DFT results

crystal; space group; system; functional; remark; result; measured
Zr3Se5Te; R3; -4.5% biaxial strain in the (0001) plane, other dimensions held; r2SCAN+D3(BJ); -; "density of states within about 0.2 eV of the Fermi energy 0.109 states/eV per atom; E_strained − E_unstrained 48.11 meV atom⁻¹; average of the two in-plane principal stresses (tension taken as positive) -6.782 GPa"; -
intermetallic Sc5NbRu8In2; P2/m; -; r²SCAN; -; heat of formation -0.50 eV per atom; -
Ga4AlN2Sb3; R3m; -; r2SCAN+D4; -; heat of formation 0.05 eV per atom; -
intermetallic MnNi2; C2/m; +0.75% uniaxial deformation along [010]; PBEsol+DMFT; -; "largest lasting magnetic moment of any d shell in the paramagnetic regime 3.299 μ_B; maximum instantaneous local moment of a d shell 3.516 μ_B"; -
ordered Ta0.5Nb0.5VO3; R3; ferromagnetic (0001) sheets with alternating magnetization; GGA-PBEsol; -; "density of states within about 0.2 eV of the Fermi energy 0.509 states/eV per atom; near-EF spin polarization -8.70 %; largest local magnetic moment (spin contribution) 1.654 μ_B; relative energy vs. FM start 47.51 meV per V atom"; -
Sc2NbVO8 (scandium niobium vanadium oxide); Amm2; -; SevenNet-0 (machine-learned potential); -; mean atomic volume 14.2 Å³ per atom; -
ZrV2N (zirconium vanadium nitride); Cmmm; external pressure of 15 GPa; MGGAC; -; "density of states within about 0.2 eV of the Fermi energy 0.769 states/eV per atom; mean carrier speed at the Fermi energy 2.451 10⁵ m/s"; -
BaHfSe3 (barium hafnium selenide); Amm2; -; GGA-PBEsol; -; calculated direct band gap 0.701 eV; -
intermetallic La3Cu; Pnma; (001) biaxial strain, ε = -0.75%; GGA-PBEsol; -; "density of states within about 0.4 eV of the Fermi energy 1.274 states/eV per atom; E_strained − E_unstrained 0.628 meV atom⁻¹; average of the two in-plane principal stresses (tension taken as positive) -0.452 GPa"; -
Mn2Ru3Pt2Ni3; P4/mmm; -; v2-sregTM; doubtful; "density of states within about 0.2 eV of the Fermi energy 1.068 states/eV per atom; near-EF spin polarization 4.67 %; largest local magnetic moment (spin contribution) 3.437 μ_B"; -
Ba4CaTe5; R-3m; -; r2SCANh; -; calculated E_gap 2.36 eV; -
VNbCN; C2/m; -; MS-PBEl; doubtful: it includes the strain energy of another functional's geometry; heat of formation -0.72 eV per atom; -
intermetallic Lu5Cu4Al; P4/mmm; -; r2SCAN+SOC; -; mean atomic volume 19.5 Å³ per atom; -
lead iodide; -; sheet, biaxially strained in plane by +1%; DFT-LDA; -; CBM depth below vacuum 4.04 eV; -
Cd3HgS3Se; Amm2; -; HSE; -; heat of formation -0.61 eV per atom; -
ordered Zr0.5Ti0.5Co; P42/mmc; -; r²SCAN; -; net magnetization 0.48 μ_B/atom; -
ScSbY2O6; R3; -; GGA-PBEsol; -; mh* (harmonic average over directions) 3.982 m₀; -
NaAlTe2 (sodium aluminum telluride); I-42d; -; optPBE-vdW; -; "mh* (harmonic average over directions) 0.484 m₀; shear modulus (VRH average) 7.48 GPa; Young's modulus E in the Hill approximation 20.22 GPa; c11 45.38 GPa; c12 20.03 GPa"; -
intermetallic Mo2IrCo; P4/mmm; -; r2SCAN+SOC; -; calculated E_gap 0.00 eV; -
intermetallic YCu4Ga; Cmmm; -; HSE; -; density of states within about 0.2 eV of the Fermi energy 0.309 states/eV per atom; -
hexagonal boron nitride; -; (0001) biaxial strain, ε = -4.5%; r2SCAN+rVV10; -; mean atomic volume 8.0 Å³ per atom; unstrained BN (P63/mmc): volume = 9.04 Å³/atom (diffraction)
Fr9SbP2; Immm; -; HISS; -; calculated direct band gap 0.901 eV; -
C36H32O4; P-1; external pressure of 1 GPa; non-SCC DFTB+LJ (tight binding); -; calculated direct band gap 4.481 eV; -
BaV4O6 (barium vanadium oxide); P4/mmm; -; r²SCAN; doubtful; "power reflection coefficient at 589 nm 49.63 %; k at 589 nm 2.752"; -